With r2SCAN+U, we obtain for CeAsO3 (P21/c) a V/N of 14.4 Å3/atom.
Calculations on V2Pd6Cu (Fmmm) with r²SCAN yield a V/N of 14.3 Å3/atom.
Calculations on CoGa2TeO6 (C2/c) with r2SCAN+U yield a V/N of 12.1 Å3/atom.
Calculations on La3CuN3 (P4/mmm) with r²SCAN yield a V/N of 17.7 Å3/atom.
With r²SCAN, we obtain for NiGeP3 (Cc) a V/N of 16.0 Å3/atom.
Calculations on Ca3Ir2Zn3 (Cmcm) with r²SCAN yield a V/N of 21.3 Å3/atom.
With r²SCAN, we obtain for Li4Pt2AlGe (P-4m2) a V/N of 13.5 Å3/atom.
Calculations on Pd3Sn2As (Cmc21) with r²SCAN yield a V/N of 18.9 Å3/atom.
With r²SCAN, we obtain for Ta4Ir5Ga (Pmmm) a V/N of 15.5 Å3/atom.
Calculations on Ni5PdP2 (Immm) with r²SCAN yield a V/N of 11.6 Å3/atom.
With r2SCAN+rVV10, we obtain for RaTe3 (P-42_1m) a V/N of 36.8 Å3/atom.
Calculations on RbBa2OsO6 (P2_1/c) with r²SCAN yield a V/N of 17.1 Å3/atom.
Calculations on CrV3O9 (C2/c) with r2SCAN+U yield a V/N of 15.0 Å3/atom.
Experimentally, C8H8Br2 (P21/c) has a volume of 12.01 Å³/atom (297 K, diffraction). Calculations on C8H8Br2 (P21/c) with r2SCAN+rVV10 yield a V/N of 11.1 Å3/atom.
With r²SCAN, we obtain for KLiZnS2 (I-4m2) a V/N of 20.5 Å3/atom.
Calculations on LaPtZn (P-62m) with r²SCAN yield a V/N of 21.8 Å3/atom.
With r²SCAN, we obtain for ordered Hf0.5Ti1.5C (P-3m1) a V/N of 14.1 Å3/atom.
With r²SCAN, we obtain for UOs4P12 (Im-3) a V/N of 15.5 Å3/atom.
Calculations on Zr3NbAl8 (R3m) with r²SCAN yield a V/N of 17.1 Å3/atom.
With r²SCAN, we obtain for ZrTa3Ru4 (Pmmm) a V/N of 16.1 Å3/atom.
With r²SCAN, we obtain for VPt7Ge2 (I4/mmm) a V/N of 15.9 Å3/atom.
With r2SCAN+rVV10, we obtain for Cs2PbSnI6 (P4/mmm) a V/N of 48.0 Å3/atom.
Calculations on HfNiGe (Pnma) with r²SCAN yield a V/N of 15.1 Å3/atom.
With r²SCAN, we obtain for Sc3MoN4 (P2/c) a V/N of 10.9 Å3/atom.
Calculations on Ag5CuF8 (I-4) with r2SCAN+U yield a V/N of 13.1 Å3/atom.
Experimentally, LaErS3 (Pnma) has a volume of 23.38 Å³/atom (193 K, diffraction). Calculations on LaErS3 (Pnma) with r²SCAN yield a V/N of 23.6 Å3/atom.
With r²SCAN, we obtain for SrScOsO6 (P312) a V/N of 14.3 Å3/atom.
With r2SCAN+U+rVV10, we obtain for CuMn5Br12 (C2/m) a V/N of 26.4 Å3/atom.
Calculations on Cs2KNpO5 (Immm) with r²SCAN yield a V/N of 21.1 Å3/atom.
With r2SCAN+U, we obtain for Li2CoFeO4 (C2/c) a V/N of 9.0 Å3/atom.
With r²SCAN, we obtain for Ta3Ru2Rh (P4/mmm) a V/N of 15.8 Å3/atom.
With r²SCAN, we obtain for Hf2ZnAl5 (Pbam) a V/N of 16.5 Å3/atom.